optB88-vdW gives Mo4SeTe7 (space group P3m1) a reciprocal of the direction-averaged inverse hole effective mass of 1.552 mₑ.
PBE0@PBE predicts that ordered AgCl$_{0.5}$Br$_{0.5}$ (space group R$\bar{3}$m) (+1.5% biaxial strain parallel to (0001)) has a calculated lowest direct bandgap of 2.831 eV.
PET-MAD-S 1.6 (machine-learned potential) gives ordered KCl$_{0.75}$Br$_{0.25}$ (space group R$\bar{3}$m) an elastic constant C$_{44}$ of 15.29 GPa.
PBE predicts that ordered Sc$_{0.75}$In$_{0.25}$N (space group Cmmm) (remark: doubtful: it includes the strain energy of another functional's geometry) has a total energy with respect to the C2/m configuration with 42% unlike-atom pairs of 2.657 meV atom⁻¹.
PBEsol gives omega-phase Ti a lowest zone-center optical phonon frequency (negative if imaginary) of 136.6 cm^-1.
PBE predicts that an atomically thin sheet of WS$_2$ (in-plane strain: +1%, biaxial) (remark: without LO-TO splitting) has a highest optical phonon frequency at Γ of 422 cm^-1.
PW91 predicts that C15 ZrCo$_2$ (magnetic ordering: ferromagnetic) has a calculated band-gap energy of 0.00 eV.
PBEsol gives NiCo2AgAl2 (space group P-4m2) a formation energy per atom of 0.33 eV atom⁻¹.
PBEsol predicts that Sn3SiO8 (space group R-3) (remark: doubtful: it includes the strain energy of another functional's geometry) has a formation energy per atom of -1.81 eV atom⁻¹.
PBE+D3(BJ) gives NbTe$_2$ (space group R3m) (8 GPa) a volume per atom of 22.5 Å^3/atom. As measured, NbTe2 (C2/m) at ambient pressure has a volume of 26.20 Å³/atom (diffraction).
LDA predicts that SrFe$_2$SnO$_6$ (space group P4/mmm) (8 GPa) has a cell parameter a of 3.682 Å, a c of 7.340 Å, a ρ of 6.909 g/cc, a mean NN distance of 1.983 Å and a ⟨d$_{NN}$⟩ (Fe site, 6-fold coordination) of 1.841 Å.
PBE predicts that 2H-SiC (space group P63mc) (+1.5% shear strain between [1-100] and [0001]) has a calculated lowest direct bandgap of 3.949 eV. Experimentally, unstrained SiC (3C, F-43m) has a smallest direct gap of 6.0 eV (298 K).
PBEsol gives AgAl (space group P-6m2) a cell parameter a of 2.922 Å, a c of 4.375 Å, a ρ of 6.923 g/cc and a mean NN distance of 2.762 Å.
PBEsol predicts that an atomically thin sheet of InSbTe$_3$ (-1% uniaxial strain along the shortest lattice vector) (remark: doubtful: the cells may differ in a second way, such as a distortion that only some of them made, so their differences needn't come from the stated change) has an ionization potential of 4.87 eV.
PBE predicts that ordered Sc$_{0.5}$Ga$_{0.5}$N (space group C2/m) has an energy per atom referenced to the C2 atomic arrangement of -4.923 meV atom⁻¹.
MACE-MPA-0 (machine-learned potential) predicts that CuS (space group P42/mmc) (+0.5% uniaxial strain along [110]) has a volume per atom of 18.0 Å^3/atom. Experiment gives unstrained CuS (P63/mmc) a volume of 17.04 Å³/atom (diffraction).
r2SCAN predicts that Cd3ZnSe4 (space group Pm) (+2.4% uniaxial strain along [100], other dimensions held) has a reciprocal of the direction-averaged inverse hole effective mass of 0.284 mₑ, an E$_{strain}$ of 3.967 meV atom⁻¹ and a uniaxial stress (+ tensile, − compressive) of 2.143 GPa.
PBEsol predicts that rutile GeO2 (space group P42/mnm) (remark: doubtful) has a mean NN distance of 1.890 Å and a ⟨d$_{NN}$⟩ (Ge site, 6-fold coordination) of 1.900 Å.
CHGNet 0.3.0 (machine-learned potential) predicts that Fe$_2$CoPt$_2$Ir$_3$ (space group Pmm2) (-1% biaxial strain parallel to (010)) has a volume per atom of 13.5 Å^3/atom.
HSE06@PBE gives ordered AlP$_{0.5}$As$_{0.5}$ (space group Cm) (-1.6% biaxial strain parallel to (001)) a calculated lowest direct bandgap of 2.501 eV.
GW (G0W0@PBE) gives 2H-GaAs a calculated lowest direct bandgap of 0.840 eV. As measured, GaAs (F-43m) has a band gap of 1.43 eV (bulk).
PET-OMat-S (machine-learned potential) predicts that HfZr3O8 (space group P-4m2) (+0.75% biaxial strain in the (001) plane) has a volume per atom of 11.6 Å^3/atom.
PBE gives Si3C (space group R3m) (-4.5% uniaxial strain along [1-100], other dimensions held) a near-Fermi-level density of states (DOS, window half-width ≈ 0.2 eV) of 0.209 states/eV per atom, a Fermi-surface average of v$_F$ of 7.620 10⁵ m/s, an E$_{strain}$ of 13.03 meV atom⁻¹ and a uniaxial stress (+ tensile, − compressive) of -6.410 GPa.
PBEsol gives Cs$_2$AuBiBr$_6$ (space group P4/mmm) (4 GPa) a volume change of -10.84 %.